Within r2SCAN, Mg₄Ag₅Sn (space group P4/mmm) (remark: metallic, and in good metals electrons carry most of the heat) is found to have a bulk over shear modulus of 2.81, a longitudinal sound speed of 3.97 km/s, a transverse sound speed of 1.95 km/s, a mean sound speed of 2.19 km/s, a Debye temperature of 246 K and a minimum lattice thermal conductivity of 0.62 W/(m K). Cu₂Mo₃Se₄ (space group P-1) was studied in r2SCAN, where its elastic constant (C24) equals 9.3 GPa, its elastic constant (C25) equals 4.8 GPa, its elastic constant (C26) equals 3.5 GPa, its elastic constant (C34) equals 25.2 GPa, its elastic constant (C35) equals 25.0 GPa and its elastic constant (C36) equals 5.8 GPa. Sr₂FeZrO₆ (space group P4/mmm) was studied in r2SCAN+U, where its magnetisation equals 0.36 T and its spin polarisation at Fermi level equals 100 %. Mn3Au4 (space group I4/mmm) was studied in r2SCAN, where its net moment equals 0.00 μB per atom. Within r2SCAN, ScNi₂In (space group P6₃/mmc) is found to have a states at the Fermi level per eV per atom of its element (Sc 3d) of 0.55, a states at the Fermi level per eV per atom of its element (Ni 3d) of 0.64, a states at the Fermi level per eV per atom of its element (In 5s) of 0.028 and a states at the Fermi level per eV per atom of its element (In 5p) of 0.53. Y₂Zn₂Ge₃ (space group Cmcm) was studied in r2SCAN, where its nearest neighbours (Zn–Ge) equals 2.54 Å, its nearest neighbours (Y–Zn) equals 2.97 Å and its nearest neighbours (Y–Ge) equals 2.99 Å. Within r2SCAN, Ba₂C (space group P4/mmm) is found to have a resistivity times mean free path along worst axis of 69.5 ×10⁻¹⁶ Ω m² and a spin polarisation of current of -4 %. Cs2LiFeH6 (space group P-3m1) was studied in r2SCAN, where its electrons per atom (filled shells, Cs 5p) equals 6.0, its band centre from the valence band top (filled shells, Cs 5p) equals -9.16 eV, its electrons per atom (filled shells, Fe 3d) equals 6.8, its band centre from the valence band top (filled shells, Fe 3d) equals -1.56 eV, its electrons per atom (filled shells, H 1s) equals 1.4 and its band centre from the valence band top (filled shells, H 1s) equals -3.14 eV. Within r2SCAN, Ti8WSn2 (space group Immm) is found to have a states at the Fermi level per eV per atom of its element (Ti 3d) of 0.86, a states at the Fermi level per eV per atom of its element (W 5d) of 0.20, a states at the Fermi level per eV per atom of its element (Sn 5s) of 0.008 and a states at the Fermi level per eV per atom of its element (Sn 5p) of 0.098. SnNb₅Se₈ (space group C2/m) was studied in r2SCAN, where its mean interband ε2 from 800 to 2500 nm equals 24. Rb₂AgNp₃S₈ (space group P1) was studied in r2SCAN+rVV10, where its mean electron mass equals 4.40 electron masses. Within HSE06, Zn₃WN₄ (space group I-42m) is found to have a calculated band gap of 3.33 eV. Experimentally, Zn3WN4 (Pmn21) has a band gap of 4.0 eV (powder, diffuse reflectance). Tl₂Sr₃I₈ (space group C2/m) was studied in r2SCAN+rVV10, where its mean electron mass equals 0.67 electron masses. Within r2SCAN, LaNiIr₂Al₄ (space group R-3m) is found to have a unscreened plasma energy of free electrons of 4.18 eV, a least unscreened plasma energy over polarisations of 2.57 eV, a lowest plasmon of 16.09 eV, a plasmonic quality −ε1/ε2 at 633 nm of 0.22, a sunlight absorbed by an opaque piece of 41 % and a daylight through a 10 nm film of 30 %. Within r2SCAN+rVV10, Rb5I3Br2 (space group C2/m) is found to have a mean Bader basin volume (Rb) of 30.4 Å³, a mean Bader basin volume (I) of 62.9 Å³ and a mean Bader basin volume (Br) of 50.7 Å³. Within r2SCAN, VCo₆Ga (space group P4/mmm) is found to have a nearest neighbours (Co–Co) of 2.49 Å, a nearest neighbours (V–Co) of 2.49 Å and a nearest neighbours (Co–Ga) of 2.52 Å. Within r2SCAN, Ga₃Al₂P₃S₃ (space group Pmm2) is found to have a mean electron mass of 0.51 electron masses. Y₆Se₃S₂ (space group C2/m) was studied in r2SCAN, where its width of hyperbolic range equals 0.00 eV and its mean interband ε2 from 800 to 2500 nm equals 32. Within r2SCAN, Y3Sc2 (space group R-3m) is found to have a Neel temperature of 501 K, a mean field temperature of 632 K, a Curie Weiss temperature of 394 K and a magnon bandwidth of 441 meV. Within r2SCAN, SrPtZn2 (space group Cmcm) is found to have an absorption of a small sphere in water (400 to 700 nm) of 25 μm²/μm³ and an absorption of a small sphere in water (700 to 1350 nm) of 5.6 μm²/μm³. CeNiSn2 (space group Cmcm) was studied in r2SCAN, where its plasma frequency equals 3.37 eV, its rms Fermi velocity equals 4.24 ×10⁵ m/s, its resistivity times mean free path equals 19.7 ×10⁻¹⁶ Ω m², its lowest plasma frequency equals 3.07 eV, its highest plasma frequency equals 3.62 eV and its resistivity times mean free path along best axis equals 17.3 ×10⁻¹⁶ Ω m². Nb2VAuN (space group P4/mmm) was studied in r2SCAN, where its electrons per atom (filled shells, Nb 4d) equals 4.1, its band centre from the Fermi level (filled shells, Nb 4d) equals -2.82 eV, its electrons per atom (filled shells, V 3d) equals 3.7, its band centre from the Fermi level (filled shells, V 3d) equals -2.21 eV, its electrons per atom (filled shells, Au 5d) equals 9.5 and its band centre from the Fermi level (filled shells, Au 5d) equals -5.46 eV. Within r2SCAN+U shifted to the HSE06 gap, Mg₃Mn₅O₄(BO₃)₄ (space group P1) is found to have a calculated onset above band gap of 0.01 eV, an onset of direct absorption at 10 per μm of 2.35 eV, a direct absorption at 589 nm of 0.00 per μm and an efficiency of an ideal solar cell 0.5 μm thick by direct absorption of 16.4 %. CaLa₂Y₂ (space group R-3m) was studied in r2SCAN, where its mean Bader basin volume (Ca) equals 25.2 Å³, its mean Bader basin volume (La) equals 46.6 Å³ and its mean Bader basin volume (Y) equals 33.8 Å³.